Simulation summary

Crystal & Space group & Case & Functional & Calculated electronic band gap [eV] & expt. \\
\hline
RbBiHgSe₃ & Cmcm & - & DFT-HSE06 & 1.68 & - \\
BiSI & Pmmn & - & r2SCAN+D4 & 1.69 & BiSI (Pnma): optical gap 1.64 eV (optical absorption) \\
alpha-GaGeTe & - & - & G0W0 with spin-orbit coupling & 1.03 & - \\
elpasolite Rb₂NaInF₆ & - & - & DFT-HSE06 & 7.78 & - \\
ZnIr₂Se₄ & Fd3̄m & - & DFT-HSE06 & 1.65 & - \\
MgThN₂ & P6₃/mmc & - & DFT-r2SCAN & 0.65 & - \\
marcasite-type FeP₂ & Pnnm & - & DFT-r2SCAN & 0.67 & band gap 0.37 eV \\
CuPt-ordered InGaP2 & R3m & - & DFT-HSE06 & 1.49 & band gap 1.85 eV (CuPt-ordered, 298 K, ordered alloy, smallest gap observed) \\
Cs₂TeSeS & Cc & - & DD-RSH-CAM with spin-orbit coupling & 2.36 & - \\
KTa(PO₄)₂ & C2/m & - & r2SCAN+rVV10 & 3.88 & - \\
CuAlSbI & R3m & - & DFT-HSE06 & 2.13 & - \\
BiCl₃ & P6₃/mmc & - & DFT-HSE06 & 4.07 & - \\
CoIrP & F4̄3m & - & DFT-r2SCAN & 0.00 & - \\
NbO(PO4) & P4/n & - & G0W0 with spin-orbit coupling & 5.71 & - \\
alpha-quartz GeO₂ & - & - & DFT-r2SCAN & 4.22 & band gap 6.6 eV (hexagonal, quartz type) \\
TaBO4 & I41/a & - & DD-r2SCANH with spin-orbit coupling & 5.24 & - \\
elpasolite Cs₂KScCl₆ & - & - & an optimally tuned hybrid with spin-orbit coupling & 8.11 & - \\
TlPSe₂S & Immm & start: r²SCAN & GW (G₀W₀@r2SCAN) & 2.25 & - \\
LiNbO3-type LiOsO3 & R3c & - & DFT-HSE06 & 1.67 & - \\
KZn₂As₂ & P3̄m1 & - & r2SCAN+rVV10 & 0.00 & - \\
PbPO₃F & P3₁ & - & DFT-HSE06 & 5.89 & - \\
TiBe & Pm3̄m & - & DFT-r2SCAN & 0.00 & - \\
GaN₅S₅Cl₄ & P1 & - & DFT-HSE06 & 2.57 & - \\
PaO₂(IO₃) & Pmn2₁ & - & DFT-HSE06 & 4.29 & - \\